Simulation summary

crystal; space group; case; theory; result; measured
orthorhombic MgGeN2; Pna21; -; LDA; "cell parameter a 5.460 Å; b-axis length 6.565 Å; c-axis length 5.135 Å; crystal density 4.509 g cm⁻³; average nearest-neighbor distance ⟨dNN⟩ 1.899 Å; shortest interatomic distance 1.842 Å"; a = 5.494, b = 6.611, c = 5.166 Å (wurtzite-derived orthorhombic, powder, on the paper's own axes), density 4.41 g/cm³ (X-ray density, X-ray powder diffraction)
MoNiP; P-62m, hexagonal; As_P center (3-fold site), doped with 16.7% arsenic; PBEsol; "cell parameter a 5.825 Å; c-axis length 3.729 Å; average distance from the dopant site to its 3 nearest neighbors 2.286 Å; lattice volume change on a per-atom basis 1.650 %"; -
Ag3In4Bi; Pm; -; PBEsol; "cell parameter a 5.746 Å; b-axis length 4.509 Å; c-axis length 7.098 Å; crystal density 8.963 g cm⁻³; average nearest-neighbor distance ⟨dNN⟩ 2.868 Å; average distance between Bi and its 5 nearest neighbours 3.052 Å"; -
Zr4MoC5; R-3m; -; PBE; "cell parameter a 3.278 Å; c-axis length 40.14 Å"; -
Ti2NbTa2C5; Cm, monoclinic; -; PBE; "cell parameter a 10.38 Å; b-axis length 3.131 Å; c-axis length 7.666 Å"; -
InGa2AlAs4; Pm, monoclinic; -; PBEsol; "cell parameter a 7.066 Å; b-axis length 4.082 Å; c-axis length 7.079 Å; cell angle beta (conventional cell) 109.4 degrees"; -
BaGa2As2; P2_1/c, monoclinic; -; PBE; "cell parameter a 7.626 Å; b-axis length 10.12 Å; c-axis length 7.719 Å; crystal density 5.274 g cm⁻³; average nearest-neighbor distance ⟨dNN⟩ 2.701 Å; cell angle beta (conventional cell) 115.6 degrees"; "a = 7.495 Å (single crystal, single-crystal X-ray diffraction, on the paper's own axes); BaGa2As2 (phase not stated): density 5.53 g/cm³ (200 K, calculated from X-ray cell)"
kieserite-type MgH2SeO5; C2/c; Te substituting for Se, 1 in 4; PBE; "cell parameter a 7.053 Å; b-axis length 8.395 Å; c-axis length 7.787 Å; average distance from the dopant site to its 4 nearest neighbors 1.838 Å; lattice volume change on a per-atom basis 2.552 %"; -
VSiC2; P3m1, trigonal; -; PBEsol; "cell parameter a 3.111 Å; c-axis length 10.35 Å; crystal density 3.944 g cm⁻³; average nearest-neighbor distance ⟨dNN⟩ 1.900 Å; shortest interatomic distance 1.885 Å"; -
ordered Cd0.5Hg0.5Te; R3m, rhombohedral; -; PBE; "cell parameter a 4.698 Å; c-axis length 22.98 Å"; -
In2S3; R-3c; -; PBE; "cell parameter a 6.650 Å; c-axis length 17.86 Å"; a = 6.561, c = 17.57 Å (diffraction)
WRuO4; P-421m; F substituting for O (next to 2 Ru and 1 W), 1 in 16; PBEsol; "cell parameter a 4.817 Å; c-axis length 5.623 Å; average distance from the dopant site to its 3 nearest neighbors 2.139 Å; lattice volume change on a per-atom basis 1.645 %"; -